First-principles data

Experimentally, unstrained MgSiO3 (Pbca) has a volume of 10.39 Å³/atom (diffraction). With rigid-ion Morse (force field), we obtain for high-temperature clinoenstatite (magnesium metasilicate) in #15 (+1.5% biaxial strain in the (001) plane) an average volume per atom of 11.3 Å³/atom.
In experiments on In (I4/mmm), the volume is 26.02 Å³/atom (diffraction). With GGA-PBEsol, we obtain for indium in #141 an average volume per atom of 26.6 Å³/atom.
Calculations on Sn3Si in P3m1 with GGA-PBEsol yield an average volume per atom of 32.3 Å³/atom.
Experiment gives CaTiO3 (Pnma) a volume of 11.17 Å³/atom (298 K, diffraction). With GGA-PBEsol, we obtain for CaTiO3 in P4mm an average volume per atom of 11.6 Å³/atom.
With GGA-PBE, we obtain for Nb in Im-3m (at 8 GPa) a D(E) averaged from about 0.2 eV below to about 0.2 eV above EF of 1.474 states/eV per atom and an average Fermi velocity of 5.753 10⁵ m/s.
Calculations on Re₂SSe₃ in #156 with GGA-PBE yield a D(E) averaged from about 0.4 eV below to about 0.4 eV above EF of 0.699 states/eV per atom.
With PET-MAD-S 1.6 (machine-learned potential), we obtain for Tl₄AgAlH₈ in #65 an average volume per atom of 17.6 Å³/atom.
With GGA-PBE, we obtain for TiNb3Co4 in P4/mmm (+2% biaxial strain in the (001) plane) an average volume per atom of 14.4 Å³/atom.
With r²SCAN, we obtain for GeSi₇ in #146 (+0.8% biaxial strain in the (0001) plane) an average volume per atom of 18.9 Å³/atom.
Calculations on cesium strontium bromide in #1 (at 2 GPa) with GGA-PBE (remark: doubtful) yield a directionally averaged hole effective mass (harmonic mean) of 1.540 m0.
In the lab, HgTe (F-43m) shows a shear modulus of 14.6 GPa (290 K, Hill average from single-crystal stiffnesses) and a Young's modulus of 39.4 GPa (290 K, Hill average from single-crystal stiffnesses). Calculations on rocksalt mercury telluride in #225 with r²SCAN yield a D(E) averaged from about 0.2 eV below to about 0.2 eV above EF of 0.583 states/eV per atom, an average Fermi velocity of 7.728 10⁵ m/s, a VRH shear modulus G of 17.71 GPa, a modulus of elasticity (Hill average) of 47.86 GPa, an elastic tensor component C11 of 80.69 GPa and an elastic tensor component C12 of 40.00 GPa.
Calculations on W₂SeO₉ in #65 with GGA-PBE yield a calculated density of 5.666 g/cc, a mean NN distance of 1.865 angstrom, a unit-cell edge length a of 7.400 angstrom, a cell length b of 12.34 angstrom, a c-axis length of 3.792 angstrom and an average of the 6 shortest interatomic distances from the Se site of 1.842 angstrom.